DFT results

[r²SCAN+D4] Bi8Se9 in R-3m: volume = 30 Å^3/atom
[r2SCAN] U3RbO9 in P6/mmm (remark: the magnetic order is undecided): magnetic moment = 0.1 μ_B/atom
[r²SCAN+rVV10] In6IrO12 in R-3: largest atomic magnetic moment = 1.14 μ_B, volume magnetization μ0M = 0.00 T, min(E_non-FM) − EFM = -5 meV per magnetic atom
[r2SCAN] Ta2MoC3 in Immm, (001) surface: surface energy σ = 1.5 J/m2
[r²SCAN+rVV10] double perovskite UCaSr2O6: bulk modulus = 113 GPa
[r2SCAN] millerite (NiS) in R3m: largest atomic magnetic moment = 0.64 μ_B, volume magnetization μ0M = 0.00 T, absolute DOS spin polarization at EF = 0.00 %, min(E_non-FM) − EFM = -7 meV per magnetic atom; vs experimental value: NiS (P63/mmc): ordered moment 1.45 μB (powder, for Ni, 4.2 K, neutron diffraction)
[r2SCAN] (1 1 0)-oriented SnAu3 surface in I4/mmm (remark: on (110), next to Au and Sn): r2SCAN H2(g) dissociative chemisorption barrier = 0.991 eV, final-state energy for H2 dissociation onto adjacent sites (r2SCAN) = 0.85 eV, r2SCAN transition-state energy for H2 dissociation = 0.99 eV
[r2SCAN] Al8HfC7 in R-3m: magnetic moment = 0.0 μ_B/atom